Computed values

Mn2P2O7 [P21/c] by PBEsol+U -> calculated E_gap 3.52 eV
Nb5Ge3 [I4/mcm], +1% biaxial strain in the (100) plane by r²SCAN+D3(BJ)-ATM -> average DOS within approximately ±0.4 eV of the Fermi level 0.422 states/eV per atom
orthorhombic metallic uranium by HSE06 hybrid DFT -> atomic volume 19.2 A^3/atom; vs measured: volume 20.58 Å³/atom (diffraction)
ZnFr₄P₂ [R3̄m, No. 166] by PET-MAD-S 1.6 (machine-learned potential) (remark: without LO-TO splitting) -> highest-frequency Γ mode without LO–TO splitting 408 cm⁻¹
C₆H₆N₂OS₂ [P2₁, No. 4] by HSE06+D3(BJ) -> calculated Eg (direct) 2.700 eV
NiRh₄Sr₂Sb₃ [P4̄m2, No. 115] by DFT (PBEsol) -> net magnetization 0.06 μB per atom
SnLa [Pm3̄m, No. 221] by HSEsol+SOC (remark: without LO-TO splitting) -> highest-frequency Γ mode without LO–TO splitting 107 cm⁻¹
Pd₅Co₃ [P4/mmm, No. 123], -1.5% (001) biaxial strain by DFT (PBEsol) -> a 2.626 Å, unit-cell parameter c 15.07 Å, ρ_calc 11.33 g cm⁻³, avg. NN distance rNN 2.586 Å, smallest first-neighbour distance of palladium 2.577 Å, longest Pd bond length in the first coordination shell 2.802 Å